Computed values

When Ti4InAlN2 (Pmma) is calculated with DFT-r2SCAN, the V/N is 13.7 Å3/atom.
We ran DFT-r2SCAN on MgPtO3 (R-3) and found that its V/N is 10.8 Å3/atom.
When the calcium zirconium oxide Ca2Zr7O16 (R-3) is calculated with DFT-r2SCAN, the V/N is 12.4 Å3/atom.
When Rb2MgGeTe4 (I-42m) is calculated with r2SCAN+rVV10, the V/N is 34.6 Å3/atom.
We ran r2SCAN+U on the strontium vanadium oxide Sr2V3O8 (C2/m) and found that its V/N is 13.1 Å3/atom.
We ran r2SCANh on RaSr3Ti4O12 (P4/mmm) and found that its V/N is 12.2 Å3/atom.
When Cr3(PO4)2 (P21/c) is calculated with r2SCAN+U, the V/N is 11.8 Å3/atom.
We ran DFT-r2SCAN on the lanthanum cobalt nitride LaCoN3 (P2_1/c) and found that its V/N is 13.0 Å3/atom.
When MoP2O7 (C2) is calculated with r2SCAN+U, the V/N is 12.1 Å3/atom. Experiment gives MoP2O7 (Pa-3) a volume of 12.53 Å³/atom (diffraction).
When the Sc-Pd-In compound ScPd2In2 (P-3m1) is calculated with DFT-r2SCAN, the V/N is 19.9 Å3/atom.
When NdIn3(BO3)4 (R32) is calculated with DFT-r2SCAN, the V/N is 11.4 Å3/atom.
When the Mn-Fe-Ga compound Mn3Fe3Ga2 (P-4m2) is calculated with DFT-r2SCAN, the V/N is 13.1 Å3/atom.
When BaGe7N10 (Pc) is calculated with DFT-r2SCAN, the V/N is 13.9 Å3/atom.
We ran DFT-r2SCAN on orthorhombic calcium stannate and found that its V/N is 12.4 Å3/atom. Measurements on it find a volume of 12.42 Å³/atom (diffraction).
When calcite-type indium borate is calculated with DFT-HSE06, the V/N is 10.5 Å3/atom. Experimentally, InBO3 (R-3c) has a volume of 10.36 Å³/atom (296 K, diffraction).
When bismuth dioxide (C2/c) is calculated with r2SCANh, the V/N is 14.2 Å3/atom. Experimentally, it has a volume of 13.98 Å³/atom (diffraction).
We ran DFT-r2SCAN on strontium orthogermanate (P2_1/c) and found that its V/N is 14.9 Å3/atom.
When the Tc-Co compound Tc3Co (P6_3/mmc) is calculated with DFT-r2SCAN, the V/N is 13.2 Å3/atom.
When NaZr2AsTe2 (P-3m1) is calculated with DFT-r2SCAN, the V/N is 25.2 Å3/atom.
When Ba2Pt3 (Cmce) is calculated with DFT-r2SCAN, the V/N is 25.2 Å3/atom.
We ran DFT-r2SCAN on the Sc-Hf compound ScHf (P-6m2) and found that its V/N is 23.2 Å3/atom.
We ran DFT-r2SCAN on the Mg-Ru compound Mg8Ru (C2/m) and found that its V/N is 19.9 Å3/atom.
We ran r2SCANh on scheelite-type lanthanum arsenate and found that its V/N is 13.2 Å3/atom.
We ran DFT-r2SCAN on the palladium arsenide Pd4As (P-42_1c) and found that its V/N is 15.5 Å3/atom.
When the copper cadmium aluminum telluride CuCdAlTe3 (C222) is calculated with DFT-HSE06, the V/N is 30.0 Å3/atom.
When CdAl4As4Se (R3m) is calculated with DFT-r2SCAN, the V/N is 23.9 Å3/atom.
When the Na-Au-Sn compound Na2Au3Sn5 (Cmc2_1) is calculated with DFT-r2SCAN, the V/N is 23.6 Å3/atom.
When the lithium nickel fluoride Li2Ni3F8 (C2/m) is calculated with DFT-r2SCAN, the V/N is 11.1 Å3/atom.
When Hf3C2N (Immm) is calculated with DFT-r2SCAN, the V/N is 12.2 Å3/atom.
When half-Heusler LiAlSi is calculated with DFT-r2SCAN, the V/N is 17.2 Å3/atom. When LiAlSi (F-43m) is measured, the volume is 17.38 Å³/atom (diffraction).
When Y2PdSe (R-3m) is calculated with r2SCAN+rVV10, the V/N is 24.1 Å3/atom.
When SrWN3 (P21/c) is calculated with r2SCAN+rVV10, the V/N is 14.6 Å3/atom.